Simulation summary

double perovskite Ba<sub>2</sub>ScNbO<sub>6</sub> (No. 225) by PBE => lowest optical phonon at the zone centre (negative if imaginary) 88.41 cm⁻¹, mean electronic relative permittivity 5.183, long-wavelength refractive index (mean over directions) 2.277, birefringence (extraordinary less ordinary index) 0.000
TiZrS<sub>2</sub>Se<sub>2</sub> (No. 156) by PBE+D3(BJ) => lowest optical phonon at the zone centre (negative if imaginary) 33.90 cm⁻¹
RbMg2AsS (I-4m2), on the lattice of RbCd2AsS by r2SCAN0 => computed smallest direct gap 2.614 eV
B<sub>5</sub>N<sub>2</sub>As<sub>3</sub> (No. 44), at 4 GPa by GFN1-xTB (tight binding) => computed band gap 1.3 eV
Hg<sub>2</sub>BiCl (No. 160), at 1 GPa by PBE+D4 => density of states within about 0.2 eV of the Fermi level 0.355 states/eV per atom
BiMnO<sub>3</sub> (No. 99), at 6 GPa by LDA => volume 11 Å³ per atom
Gd<sub>4</sub>Rh<sub>9</sub>Si<sub>5</sub> (No. 166) by PBE+U => lattice constant a 5.559 Å, lattice constant c 33.84 Å
rutile-type ZrO2 (P42/mnm), +1% biaxial strain in the (001) plane by PBEsol => lowest optical phonon at the zone centre (negative if imaginary) 121.4 cm⁻¹, mean electronic relative permittivity 5.133, long-wavelength refractive index (mean over directions) 2.266, birefringence (extraordinary less ordinary index) 0.144 [expt.: unstrained ZrO2 (phase not stated): electronic permittivity 4.8 (refractive index squared), refractive index 2.2 (at 633 nm), size of the birefringence 0.07]
MgCdSn<sub>2</sub>O<sub>6</sub> (No. 146), -0.75% biaxial strain in the (11-20) plane by PBE => volume 12 Å³ per atom
Ag3In3Sn2 (Pmm2), at 1 GPa by r2SCAN => volume 23 Å³ per atom
rhombohedral Al<sub>4</sub>C<sub>3</sub> (No. 166), +1% uniaxial strain along [0001] by PET-OMAD-S (machine-learned potential) => volume 12 Å³ per atom [expt.: unstrained Al4C3 (R-3m): volume 11.42 Å³/atom (diffraction)]
FeMn<sub>3</sub>Zn<sub>4</sub> (No. 123), +3% biaxial strain in the (001) plane by PBE+rVV10L => density of states within about 0.2 eV of the Fermi level 0.597 states/eV per atom, spin polarisation near the Fermi level -40.83 %, largest spin moment on one atom 2.906 μB
Sc<sub>2</sub>InGaO<sub>6</sub> (No. 146) by MACE-MPA-0 (machine-learned potential) => volume 12 Å³ per atom
H<sub>2</sub>FeO<sub>2</sub> (No. 164) by rVV10 => density 3.579 g/cm³, mean distance to the nearest neighbour 1.213 Å, lattice constant a 3.240 Å, lattice constant c 4.586 Å, mean distance from the Fe site to its 6 nearest neighbours 2.153 Å [expt.: density 3.4 g/cm³ (hexagonal, 298 K), a = 3.24 Å (brucite type)]
wurtzite AlSb (No. 186) by LDA (remark: doubtful: it includes the strain energy of another functional's geometry) => energy relative to the zinc blende structure 5.96 meV/atom
LaPb<sub>2</sub>TaO<sub>6</sub> (No. 12), +2.4% biaxial strain in the (001) plane by PBEsol => hole mass (harmonic mean over directions) 0.777 m_e, energy relative to the unstrained cell 6.512 meV/atom, mean in-plane stress, positive in tension 2.800 GPa